{"formula": "Ca5B3O9F", "sg": "Cm", "xc": "DD-RSH-CAM", "theoretical lowest direct band-gap energy E_dir [eV]": 8.446}
{"formula": "InGa3Sb4", "sg": "I-42m", "xc": "DFT (r2SCAN)", "remark": "doubtful: the gap is so narrow that the bands may be inverted", "electron band mass [mₑ]": 0.01}
{"formula": "NbRh2Al3", "sg": "P4/mmm", "case": "under biaxial strain of +2% in the (001) plane", "xc": "DFT (PBEsol)", "minimum optical phonon frequency ω_min at the Γ point (imaginary modes negative) [cm^-1]": 111.4}
{"formula": "HfFe4Au", "sg": "F-43m", "xc": "DFT (PBEsol)", "C44 [GPa]": 118.9, "maximum local spin moment [μB]": 1.960, "VRH Poisson's ratio": 0.278, "polycrystalline longitudinal sound velocity [km s⁻¹]": 5.079, "aggregate shear-wave velocity VS [km s⁻¹]": 2.818, "θD from elastic constants [K]": 396.3}
{"formula": "Ta2MoNi", "sg": "P4/mmm", "xc": "hybrid DFT (HSE06)", "θD from elastic constants [K]": 302.0}
{"formula": "ZrTiPt2Si2", "sg": "P-4m2", "xc": "DFT (PBEsol)", "B0 [GPa]": 173}
{"formula": "fct CoPt", "case": "under uniaxial strain of -2.4% in the [110] direction", "experimental value": "CoPt (P4/mmm): ordered moment 1.7 μB (for Co, on a powder)", "xc": "r²SCAN+SOC", "near-Fermi-level density of states (DOS, window half-width ≈ 0.2 eV) [states/eV per atom]": 0.802, "maximum local spin moment [μB]": 2.178, "largest absolute orbital contribution to an atom's magnetic moment [μB]": 0.081}
{"formula": "orthorhombic BeSiN2", "sg": "Pna21", "case": "at 10 GPa", "experimental value": "BeSiN2 (Pna21): a = 4.977, b = 5.747, c = 4.674 Å (diffraction, on the paper's own axes); BeSiN2 (Pna21) at ambient pressure: density 3.24 g/cm³ (298 K, X-ray)", "xc": "DFT (r2SCAN)", "a-axis length [Å]": 4.909, "b-axis lattice constant [Å]": 5.664, "lattice parameter c [Å]": 4.611, "mass per unit volume [g/cc]": 3.373, "avg. NN distance rNN [Å]": 1.723, "min. Be–1NN distance [Å]": 1.732}
{"formula": "BaAg2Br8", "sg": "I422", "case": "ε = +2% along [110], all other strain components zero", "xc": "DFT (PBEsol)", "remark": "without LO-TO splitting", "highest optical phonon frequency at Γ [cm^-1]": 215}
{"formula": "Nb4Cu3", "sg": "P6/mmm", "xc": "PET-MAD-S 1.6 (machine-learned potential)", "C44 [GPa]": 56.34, "VRH Poisson's ratio": 0.326, "polycrystalline longitudinal sound velocity [km s⁻¹]": 5.454, "aggregate shear-wave velocity VS [km s⁻¹]": 2.772, "θD from elastic constants [K]": 372.5}
{"formula": "Be2Zn3CdSe2Te4", "sg": "C2", "case": "under uniaxial strain of -2% in the [100] direction", "xc": "PET-OMat-S (machine-learned potential)", "energy difference ΔE with respect to the unstrained lattice [meV atom⁻¹]": 1.483, "uniaxial stress (tension positive) [GPa]": -0.889}
{"formula": "Co2NiAl", "sg": "P4/mmm", "case": "at 6 GPa", "xc": "hybrid DFT (HSE06)", "minimum optical phonon frequency ω_min at the Γ point (imaginary modes negative) [cm^-1]": 183.6}
{"formula": "Sc2Pt2BiSb", "sg": "P-4m2", "xc": "PET-OMAD-S (machine-learned potential)", "atomic volume [Å³ per atom]": 22}
{"formula": "Ag2Cu5", "sg": "I4/mmm", "xc": "DFT (PBEsol)", "B0 [GPa]": 148}
{"formula": "InAl4BSb6", "sg": "P3m1", "xc": "SevenNet-0 (machine-learned potential)", "Voigt–Reuss–Hill shear modulus [GPa]": 12.09, "polycrystalline Young's modulus (Hill) [GPa]": 33.46, "C11 [GPa]": 66.84, "C12 [GPa]": 36.18, "C13 [GPa]": 37.20, "C33 [GPa]": 78.78}
{"formula": "potassium thioantimonite", "sg": "R3m", "xc": "hybrid DFT (HSE06)", "theoretical lowest direct band-gap energy E_dir [eV]": 3.710}